- trigonal TeSe (P3_221), -0.8% equibiaxial strain in (0001): PET-OMat-S+D3(BJ) (machine-learned potential) (remark: without LO-TO splitting) top zone-centre optical mode 181 1/cm
- tetragonal BaMnSb2 (I4/mmm): HSE06 largest on-site spin moment 4.339 μB [experiment: ordered moment = 3.95 μB (for Mn, at 4 K, by neutron diffraction, on a single crystal)]
- orthorhombic BiTaO4 (Cmc2_1), uniaxially strained by -0.75% along [100]: PBE calculated direct gap E_g,dir 3.018 eV [experiment: unstrained BiTaO4 (P-1): band gap = 3.06 eV (powder, UV-vis diffuse reflectance)]
- tetragonal ZnO (P4_2/mnm): GW (G0W0@PBE) calculated direct gap E_g,dir 1.889 eV [experiment: ZnO (wurtzite, P63mc): band gap = 3.37 eV (bulk)]
- tetragonal Ni6GaAl (P4/mmm), external pressure of 3 GPa: PBEsol cell volume per atom 11 Å3/atom
- hexagonal Ag7AuIn4 (P-6m2), external pressure of 8 GPa: PBEsol lattice parameter along the a axis 4.624 Å, cell length c 11.19 Å, ρ 11.31 g/cm^3, mean nearest-neighbour distance 2.708 Å, average distance from the Ag site to its first coordination shell 2.945 Å
- tetragonal BaCaZr2O6 (I-42m): HSE06@PBE calculated direct gap E_g,dir 5.575 eV
- tetragonal Ge3Sn (P-4m2): PET-OMAD-S (machine-learned potential) cell volume per atom 26 Å3/atom